Calculated properties

rock-salt HgO in Fm-3m (at 16 GPa) was studied in MS2, where its volume per atom equals 13.1 Å³ per atom. In the lab, HgO (Imm2) at ambient pressure shows a volume of 16.13 Å³/atom (diffraction).

ordered Ga0.25Al0.75P0.5As0.5 in Cmm2, no. 35 was studied in HSE, where its volume per atom equals 21.6 Å³ per atom.

Fe2PtCu2Ni2 in C2/m was studied in MACE-MPA-0 (machine-learned potential), where its volume per atom equals 12.3 Å³ per atom.

Sr2PdAuIn4 in Amm2, no. 38 was studied in HSE, where its volume per atom equals 25.4 Å³ per atom.

Pt2Cu2Al in R-3m, no. 166 was studied in HSE, where its volume per atom equals 13.9 Å³ per atom.

CsNaTlPO4 in I-4, no. 82 was studied in GGA-PBEsol, where its volume per atom equals 17.3 Å³ per atom.

Within MACE-MPA-0 (machine-learned potential), Ba2ZnBi2 in Ibam, no. 72 (+2.4% uniaxial strain along [010]) is found to have a volume per atom of 39.1 Å³ per atom. Experimentally, unstrained Ba2ZnBi2 (Ibam) has a volume of 36.96 Å³/atom (200 K, diffraction).

C18H10Br2N2O4 in P21/c (at 0.5 GPa) was studied in HSE06+D3(BJ), where its volume per atom equals 11.1 Å³ per atom. Experiment gives C18H10Br2N2O4 (P21/c) at ambient pressure a volume of 11.17 Å³/atom (298 K, diffraction).

BaZn2As2 in P-3m1 (+1% biaxial strain in the (0001) plane) was studied in r²SCAN-L, where its volume per atom equals 24.5 Å³ per atom. When unstrained BaZn2As2 (Pnma) is measured, the volume is 23.19 Å³/atom (diffraction).

Within vdW-DF3-opt2, MgCuO2 in I4mm is found to have a volume per atom of 13.3 Å³ per atom.

Within r²SCAN, MgZnGa2Al2O8 in Imm2 is found to have a volume per atom of 9.9 Å³ per atom.

Within r²SCAN, TiCo6Ge6 in P6/mmm, no. 191 (-1% uniaxial strain along [11-20]) is found to have a volume per atom of 12.5 Å³ per atom.

Within LDA, PdSe in P63/mmc is found to have a volume per atom of 17.5 Å³ per atom. In experiments on PdSe (P42/mbc), the volume is 19.50 Å³/atom (153 K, diffraction).

TiSnS2Se2 in P-3m1 was studied in r²SCAN+D3(BJ), where its volume per atom equals 22.6 Å³ per atom.

Within GGA-PBEsol, RuCu3Ga5 in I-4m2, no. 119 (at 5 GPa) is found to have a volume per atom of 14.8 Å³ per atom.

ScLiO2 in P63/mmc, no. 194 was studied in HSE, where its volume per atom equals 12.5 Å³ per atom.

Pb5Si4C3 in Pm, no. 6 was studied in GGA-PBEsol, where its volume per atom equals 22.7 Å³ per atom.

Within PET-OMAD-S (machine-learned potential), W3Pt in Pm-3n (+1% biaxial strain in the (001) plane) is found to have a volume per atom of 15.7 Å³ per atom.

Within PET-OMat-S (machine-learned potential), TaGeW2Si2 in Amm2, no. 38 (at 5 GPa) is found to have a volume per atom of 14.9 Å³ per atom.

Al4AsSb3 in Amm2 was studied in HSE, where its volume per atom equals 27.7 Å³ per atom.

Within r²SCAN, NiAl2 in C2/m, no. 12 (-0.75% biaxial strain in the (100) plane) is found to have a volume per atom of 13.1 Å³ per atom.

Within r²SCAN, Zr4NbGa3 in I4/mmm, no. 139 is found to have a volume per atom of 19.1 Å³ per atom.

Within GGA-PBEsol, MoAsP in Pca21, no. 29 is found to have a volume per atom of 15.5 Å³ per atom.

Hf4TeSe3 in C2 (-1.6% biaxial strain in the (010) plane) was studied in GGA-PBEsol, where its volume per atom equals 19.6 Å³ per atom.

Ru3Ga in Pm-3m, no. 221 was studied in r²SCAN, where its volume per atom equals 13.8 Å³ per atom.

Within GGA-PBEsol, Nb3MoC2N2 in P3m1, no. 156 is found to have a volume per atom of 10.5 Å³ per atom.

Within HSE, ordered HfIn0.8Al0.2 in P4/mmm, no. 123 is found to have a volume per atom of 20.9 Å³ per atom.

Within SevenNet-l3i5 (machine-learned potential), Ir2BC in P-6m2 is found to have a volume per atom of 11.0 Å³ per atom.

Within PET-MAD-S 1.6 (machine-learned potential), AuTlTe2 in I-42d, no. 122 is found to have a volume per atom of 34.7 Å³ per atom.

Within MEAM (force field), MnFe5Ni in R3m, no. 160 is found to have a volume per atom of 11.8 Å³ per atom.

Within WC, PbSb2O6 in P-31m, no. 162 is found to have a volume per atom of 15.1 Å³ per atom. Experimentally, it has a volume of 14.54 Å³/atom (diffraction).

Within r²SCAN, BiAsTe3 in P21/m, no. 11 is found to have a volume per atom of 34.0 Å³ per atom.